First-principles data

Task: estimate the HSE06@PBE result for K2Te (space group Fm-3m, No. 225).
Answer: calculated lowest direct bandgap 3.022 eV

Q: What does LDA (VWN) give for rock-salt LaSe (space group Fm-3m)?
A: The N(E) within ~0.2 eV of E_F is 0.609 states/eV per atom and the average band velocity magnitude at E_F is 6.700 10⁵ m/s.

Task: estimate the PET-OMAD-S (machine-learned potential) result for CsCl-type IrGa (space group Pm-3m, No. 221) (remark: without LO-TO splitting).
Answer: highest Γ-point phonon frequency 179 1/cm

Task: estimate the mBJ result for ScInN2 (space group P-4m2).
Answer: m_h* (harmonic average over directions) 1.181 m_e

Q: What does GGA-PBEsol give for LaNi2Si2 (space group I4/mmm, No. 139)?
A: The volume is 15.9 A^3/atom.

Task: estimate the GGA-PBE result for O3-NaScO2 (+2% (0001) biaxial strain, out-of-plane dimension fixed) (remark: doubtful).
Answer: m_h* (harmonic average over directions) 1.000 m_e

Q: What does PET-MAD-S 1.6 (machine-learned potential) give for D022 TiAl3 (under uniaxial strain of -0.8% in the [001] direction)?
A: The volume is 15.6 A^3/atom.

Task: estimate the r²SCAN result for B2NAs (space group P-4m2, No. 115) (biaxial ε_∥ = -1%, (100) plane).
Answer: volume 9.4 A^3/atom

Q: What does DFT-LDA give for CdBeSSe (space group P3m1, No. 156)?
A: The lowest zone-center optical phonon frequency (negative if imaginary) is 64.31 1/cm.

Task: estimate the GGA-PBEsol result for half-Heusler MgPdSb (space group F-43m, No. 216).
Answer: volume 20.5 A^3/atom

In the lab, unstrained CaCN2 (R-3m) shows a highest zone-centre phonon of 2031 cm⁻¹ (powder, IR absorption).
Q: What does WC give for CaCN2 (space group R-3m, No. 166) (biaxial ε_∥ = +0.75%, (0001) plane) (remark: without LO-TO splitting)?
A: The highest Γ-point phonon frequency is 2053 1/cm.

Task: estimate the GGA-PBE result for Hf2TiC3 (space group P-3m1, No. 164).
Answer: volume 11.9 A^3/atom